DFT results

DFT-r2SCAN predicts that Ir$_{7}$Sn (space group Fm-3m) (remark: doubtful) has an electronic density of states near the Fermi level (within about 0.2 eV) of 0.695 states/eV per atom. OFR2 gives L10 FePt (at a pressure of 4 GPa) an electronic density of states near the Fermi level (within about 0.2 eV) of 0.590 states/eV per atom, an average v$_{F}$ of 5.435 10⁵ m/s, a spin polarization near the Fermi level of -37.55 % and a maximum local spin moment of 2.929 μ_B. As measured, FePt (P4/mmm) has an ordered moment of 2.8 μB (for Fe, by neutron diffraction, on a bulk sample). LAK predicts that Ca$_{4}$Co$_{3}$Ir$_{3}$Pb$_{2}$ (space group R-3m) ((0001) in-plane biaxial strain of +3%) has a magnetization M of 0.39 μB/atom. rev-vdW-DF2 predicts that VTaCS2 (space group P3m1) has an electronic density of states near the Fermi level (within about 0.2 eV) of 0.290 states/eV per atom. DSH predicts that KClF6 (space group R-3m) has a calculated bandgap of 7.04 eV. PET-OMat-S (machine-learned potential) gives Cu$_{3}$S$_{2}$Se (space group R3m) a volume per atom of 18.6 Å³/atom. DFT-r2SCAN gives BaSnV$_{2}$O$_{8}$ (space group P-3m1) (in the BaTiV$_{2}$O$_{8}$ lattice) an elastic constant C$_{33}$ of 136.1 GPa, an elastic constant C$_{44}$ of 27.90 GPa, a Poisson's ratio (Hill) of 0.360, a longitudinal sound speed in the polycrystalline material of 5.648 km s⁻¹, a transverse sound velocity v$_{t}$ of the polycrystalline aggregate of 2.640 km s⁻¹ and a Θ$_{D}$ (elastic) of 354.1 K. DFT-PBEsol gives ZrMn$_{4}$In (space group F-43m) (tetrahedral magnetic structure) a unit cell dimension a of 6.875 Å, a density of 8.702 g/cm^3 and a ⟨d$_{NN}$⟩ of 2.557 Å. SOGGA predicts that Mg$_{2}$CdCo$_{4}$O$_{7}$ (space group R3m) has a calculated bandgap of 0.00 eV. DFT-r2SCAN gives Ba2AgHg4Sb3 (space group P-4m2) a volume per atom of 30.2 Å³/atom. DFT-PBEsol predicts that Cd$_{2}$Pb$_{3}$S$_{3}$Se$_{2}$ (space group R-3m) (remark: doubtful) has a conduction-band effective mass of 0.16 m_0. DFT-r2SCAN gives Ag$_{3}$GeS$_{4}$ (space group Pmn2$_{1}$) (uniaxially strained by -1% along [001]) a unit cell dimension a of 7.790 Å, a unit-cell parameter b of 6.927 Å, a c-axis length of 6.588 Å, a density of 4.899 g/cm^3, a ⟨d$_{NN}$⟩ of 2.330 Å and a smallest first-neighbour distance of germanium of 2.228 Å. EAM (force field) predicts that Pd$_{3}$Ni$_{5}$ (space group Cmmm) has a G$_{VRH}$ of 50.21 GPa, a VRH-averaged elastic modulus E of 135.2 GPa, a Poisson's ratio (Hill) of 0.347, a longitudinal sound speed in the polycrystalline material of 4.608 km s⁻¹, a transverse sound velocity v$_{t}$ of the polycrystalline aggregate of 2.230 km s⁻¹ and a Θ$_{D}$ (elastic) of 320.7 K. DFT-PBEsol predicts that FeCo$_{2}$Ge (space group P4/mmm) ((001) in-plane biaxial strain of -0.8%) has a magnetization M of 1.29 μB/atom. When unstrained FeCo2Ge (L2_1, Fm-3m) is measured, the saturation moment per atom is 1.43 μB. PET-OMat-S (machine-learned potential) gives Ta$_{4}$ZnSnC$_{2}$ (space group P-6m2) a formation enthalpy of -0.39 eV per atom. DFT-PBEsol predicts that HfGeSi$_{2}$O$_{8}$ (space group Pm) has a hole eff. mass (directional harmonic avg.) of 1.596 m_0.